First-principles data

Q: What does DFT-HSE06 give for La2O2Te (space group I4/mmm) (+1.5% strain applied along the [110] axis)?
A: The calculated band gap is 2.73 eV.

Q: What does DFT-HSE06 give for NiMg5O6 (space group C2/m)?
A: The calculated band gap is 5.26 eV.

Q: What does DD-r2SCANH give for BaCu2HfSe4 (space group I222)?
A: The calculated band gap is 2.50 eV.

Task: estimate the HSE03 result for ScCaTeSe (space group R3m) (at the lattice parameters of CaYTeSe).
Answer: calculated band gap 0.00 eV

Q: What does HSE06+D3 give for H (space group I4/mmm) (under 2 GPa pressure) (remark: doubtful: two programs disagree under rVV10)?
A: The calculated band gap is 9.68 eV.
Experimentally, H2 (P63/mmc) at ambient pressure has a band gap of 14.5 eV (vacuum-ultraviolet absorption).

Q: What does DFT-HSE06 give for AuLaSi (space group Pmma)?
A: The calculated band gap is 0.00 eV.

Task: estimate the DFT-PBEsol result for AlZnAgTe3 (space group P1).
Answer: calculated band gap 0.64 eV

Q: What does PBEsol+SOC give for CrMgTeO6 (space group P312) (remark: doubtful)?
A: The calculated band gap is 0.00 eV.

Task: estimate the evGW0@r2SCAN result for BTe (space group P-3m1).
Answer: calculated band gap 2.46 eV

Q: What does optB88-vdW give for ordered TaSi1.5Ge0.5C2 (space group R3m) (under 6 GPa pressure)?
A: The calculated band gap is 0.00 eV.

Task: estimate the r2SCAN+D3(BJ) result for rutile GeO2 (space group P42/mnm) (+2% uniaxial strain along [110]).
Answer: calculated band gap 2.49 eV
In the lab, unstrained GeO2 (rutile, P42/mnm) shows a band gap of 4.68 eV.

Q: What does LDA (VWN) give for ordered Sn0.5Ge0.5S0.25Se0.75 (space group Pm) (ε_biax = +3% in the (001) plane)?
A: The calculated band gap is 0.95 eV.